We ran DFT-r2SCAN on β-cristobalite SiO2 (I-42d) (remark: without LO-TO splitting) and found that its highest-frequency Γ mode without LO–TO splitting is 1138 cm^-1. In the lab, SiO2 (P42/mnm) shows a highest zone-centre phonon of 966.2 cm⁻¹ (Raman).
We ran PET-OMat-S (machine-learned potential) on AgNi$_{2}$Ga (P4/mmm) (remark: without LO-TO splitting) and found that its highest-frequency Γ mode without LO–TO splitting is 242 cm^-1.
When La$_{2}$BCl (R-3m) is calculated with MACE-MPA-0 (machine-learned potential) (remark: without LO-TO splitting), the highest-frequency Γ mode without LO–TO splitting is 301 cm^-1.
We ran DFT-PBEsol on MgCdHg$_{3}$Se$_{5}$ (R3m) (remark: without LO-TO splitting) and found that its highest-frequency Γ mode without LO–TO splitting is 281 cm^-1.